First-principles data

| Compound | Symmetry | System | Method | Remark | Result | observed |
|---|---|---|---|---|---|---|
| HfN₆W₅ | C2/m | - | PET-OMat-S (machine-learned potential) | - | shear modulus (Hill average) 114.8 GPa; Young's modulus (Hill average) 298.2 GPa; Poisson's ratio (Hill average) 0.299; longitudinal speed of sound in a polycrystal 5.216 km/s; transverse speed of sound in a polycrystal 2.792 km/s; elastic Debye temperature 416.1 K | - |
| zinc-blende ZnSe | F4̄3m | - | DFT (PBE) | - | shear modulus (Hill average) 27.43 GPa; Young's modulus (Hill average) 71.57 GPa; elastic constant C11 84.13 GPa; elastic constant C12 49.48 GPa; elastic constant C44 37.33 GPa | shear modulus = 29.1 GPa, Young's modulus = 67.2 GPa (cubic), C11 = 82.6 GPa (298 K), C12 = 49.8 GPa (298 K), C44 = 39.84 GPa (zinc blende) |
| CuAu-ordered In₀.₅Ga₀.₅P | - | - | DFT (PBE) | - | shear modulus (Hill average) 39.15 GPa; Young's modulus (Hill average) 98.24 GPa; elastic constant C11 125.6 GPa; elastic constant C12 24.40 GPa; elastic constant C13 49.04 GPa | - |
| YN | P63/mmc | started as NiAs type | DFT (PBE) | - | shear modulus (Hill average) 86.14 GPa; Young's modulus (Hill average) 216.0 GPa; energy relative to the rocksalt structure 354.5 meV/atom; Poisson's ratio (Hill average) 0.254; longitudinal speed of sound in a polycrystal 6.791 km/s | - |
| PbSi₆Sn | R3m | fixed SnGeSi₆ cell | DFT (LDA) | - | shear modulus (Hill average) 47.29 GPa; Young's modulus (Hill average) 122.9 GPa; elastic constant C11 174.1 GPa; elastic constant C12 74.48 GPa; elastic constant C13 60.90 GPa; elastic constant C33 179.6 GPa | - |
| AlInO₆Sc₂ | R3 | - | DFT (r2SCAN) | - | shear modulus (Hill average) 87.84 GPa; Young's modulus (Hill average) 229.4 GPa; elastic constant C11 343.2 GPa; elastic constant C12 168.1 GPa; elastic constant C13 121.9 GPa | - |
| NPY₂ | P4/mmm | - | optB88-vdW | - | shear modulus (Hill average) 82.12 GPa; Young's modulus (Hill average) 197.0 GPa; elastic constant C11 213.9 GPa; elastic constant C12 68.59 GPa; elastic constant C13 44.09 GPa; elastic constant C33 241.7 GPa | - |
| barium iron niobate | P4/mmm | - | PET-OMat-S (machine-learned potential) | not the ground state | shear modulus (Hill average) 87.40 GPa; Young's modulus (Hill average) 216.7 GPa; elastic constant C11 273.3 GPa; elastic constant C12 88.94 GPa; elastic constant C13 86.33 GPa; elastic constant C33 195.3 GPa | - |
| TaNbP2 | Cc | - | PET-MAD-S 1.6+D3(BJ) (machine-learned potential) | - | shear modulus (Hill average) 102.1 GPa; Young's modulus (Hill average) 255.6 GPa; highest zone-centre vibration of the computed cell 414.6 cm⁻¹; energy relative to the Pc order -1.333 meV/atom | - |
| wurtzite aluminum arsenide | - | fixed GaAs cell | PET-MAD-S 1.6 (machine-learned potential) | - | shear modulus (Hill average) 39.98 GPa; Young's modulus (Hill average) 100.9 GPa; elastic constant C11 130.7 GPa; elastic constant C12 48.15 GPa; elastic constant C13 31.89 GPa; elastic constant C33 149.5 GPa | unstrained AlAs (F-43m): shear modulus = 44 GPa, Young's modulus = 116 GPa |
| AlIr | Pm3̄m | fixed CoAl cell | SevenNet-l3i5 (machine-learned potential) | - | shear modulus (Hill average) 80.29 GPa; Young's modulus (Hill average) 228.8 GPa; elastic constant C11 536.0 GPa; elastic constant C12 496.8 GPa; elastic constant C44 184.1 GPa | - |
| vacancy-ordered double perovskite Cs₂I₆Pd | - | - | WC | doubtful | shear modulus (Hill average) 3.78 GPa; Young's modulus (Hill average) 10.51 GPa; elastic constant C11 16.47 GPa; elastic constant C12 15.38 GPa; elastic constant C44 10.16 GPa; Poisson's ratio (Hill average) 0.389 | - |
| ordered In₀.₅Ga₀.₅As | P3m1 | - | DFT (r2SCAN) | - | shear modulus (Hill average) 34.67 GPa; Young's modulus (Hill average) 87.55 GPa; elastic constant C11 109.5 GPa; elastic constant C12 41.42 GPa; elastic constant C13 29.00 GPa; elastic constant C33 135.6 GPa | - |
| zinc-blende Sn₀.₅Ge₀.₅ | - | - | rev-vdW-DF2 | - | shear modulus (Hill average) 27.02 GPa; Young's modulus (Hill average) 66.90 GPa; elastic constant C11 68.50 GPa; elastic constant C12 29.65 GPa; elastic constant C44 33.69 GPa | - |
| CdSe | Fm-3m | started as Pmmn | PBE+D4 | - | shear modulus (Hill average) 32.14 GPa; Young's modulus (Hill average) 83.05 GPa; energy relative to the wurtzite structure 53.77 meV/atom | CdSe (P63mc): shear modulus = 15.29 GPa (polycrystal, 295 K, from pulse-echo speeds of sound), Young's modulus = 42 GPa |
| barium aluminum tantalate | P4/mmm | - | SevenNet-0 (machine-learned potential) | - | shear modulus (Hill average) 96.47 GPa; Young's modulus (Hill average) 238.0 GPa; Poisson's ratio (Hill average) 0.234; longitudinal speed of sound in a polycrystal 6.182 km/s; transverse speed of sound in a polycrystal 3.644 km/s; elastic Debye temperature 508.4 K | - |
| ordered Ta₀.₂₅Nb₀.₇₅N | Pmm2 | - | DFT (PBEsol) | doubtful | shear modulus (Hill average) 245.6 GPa; Young's modulus (Hill average) 595.4 GPa; Poisson's ratio (Hill average) 0.212; longitudinal speed of sound in a polycrystal 8.178 km/s; transverse speed of sound in a polycrystal 4.943 km/s; elastic Debye temperature 739.4 K | - |
| titanium | Fm3̄m | - | SevenNet-l3i5 (machine-learned potential) | - | shear modulus (Hill average) 8.15 GPa; Young's modulus (Hill average) 23.85 GPa; elastic constant C11 114.4 GPa; elastic constant C12 108.9 GPa; elastic constant C44 16.14 GPa; Poisson's ratio (Hill average) 0.464 | Ti (P63/mmc): shear modulus = 44.8 GPa (polycrystal, 298 K), Young's modulus = 110 GPa (annealed), Poisson's ratio = 0.35 (298 K) |
| aluminum oxychloride | Pmmn | - | PET-OMAD-S+D3(BJ) (machine-learned potential) | - | shear modulus (Hill average) 43.30 GPa; Young's modulus (Hill average) 104.0 GPa; Poisson's ratio (Hill average) 0.201 | - |
| W2NbSi6 | Fmmm | - | SevenNet-0 (machine-learned potential) | - | shear modulus (Hill average) 62.45 GPa; Young's modulus (Hill average) 170.0 GPa | - |
| RbMnSb | P4/nmm | - | DFT (PBEsol) | - | shear modulus (Hill average) 14.16 GPa; Young's modulus (Hill average) 34.81 GPa; largest spin moment on one atom 3.808 μB; Poisson's ratio (Hill average) 0.229; longitudinal speed of sound in a polycrystal 2.865 km/s | ordered moment = 4.22 μB (for Mn, at 9.9 K, by neutron diffraction) |
| La4O4SSe | P2/m | - | SevenNet-0 (machine-learned potential) | - | shear modulus (Hill average) 41.95 GPa; Young's modulus (Hill average) 108.7 GPa; Poisson's ratio (Hill average) 0.295; longitudinal speed of sound in a polycrystal 4.929 km/s; transverse speed of sound in a polycrystal 2.657 km/s; elastic Debye temperature 323.1 K | - |
| MgSiO3 | C2/m | - | rigid-ion Morse (force field) | - | shear modulus (Hill average) 81.20 GPa; Young's modulus (Hill average) 205.2 GPa; Poisson's ratio (Hill average) 0.264; longitudinal speed of sound in a polycrystal 8.778 km/s; transverse speed of sound in a polycrystal 4.973 km/s; elastic Debye temperature 760.3 K | MgSiO3 (Pbca): Debye temperature = 732 K (single crystal, from elastic constants, mean sound speed from measured single-crystal elastic constants); MgSiO3 (Pnma): transverse speed of sound = 6.56 km/s (isotropic average of Brillouin elastic constants); MgSiO3 (bridgmanite, Pnma): shear modulus = 184.2 GPa; MgSiO3 (orthorhombic): Poisson's ratio = 0.216 (single crystal, 298 K, Hill average from single-crystal elastic constants, Brillouin scattering); MgSiO3 (perovskite, Pnma): longitudinal speed of sound = 10.94 km/s (298 K, isotropic average); MgSiO3 (phase not stated): Young's modulus = 90 GPa (ceramic) |
| titanium trisulfide | P2₁/m | - | optB88-vdW | - | shear modulus (Hill average) 25.70 GPa; Young's modulus (Hill average) 65.04 GPa; Poisson's ratio (Hill average) 0.265 | - |